DFT results

8H-ZnS by vdW-DF2 → calculated width of the largest electronic gap close to EF 1.948 eV, calculated electronic gap between occupied and empty levels 1.948 eV; vs measured: band gap = 3.83 eV (8H)
RbTlO (C2/m), O_i^{×}, 36-atom supercell by DFT-HSE06 → calculated width of the largest electronic gap close to EF 2.092 eV, calculated electronic gap between occupied and empty levels 2.092 eV
Sr2PbO4-type Cd2SnO4, Si_O (5-fold site), site fraction 1/16 by DFT-HSE06 (remark: doubtful: the moment doesn't fit the electron count, so bands are partly filled on this k-mesh) → calculated width of the largest electronic gap close to EF 0.340 eV, calculated electronic gap between occupied and empty levels 0.000 eV, total magnetic moment per cell 1.333 Bohr magnetons, maximum local spin moment 0.271 Bohr magnetons
CdSnO3 (P21/m), Bi_Sn, site fraction 1/6 by r2SCAN0 (remark: doubtful) → calculated width of the largest electronic gap close to EF 1.213 eV; vs measured: undoped CdSnO3 (Pnma): optical gap = 3.0 eV (at an unstated temperature)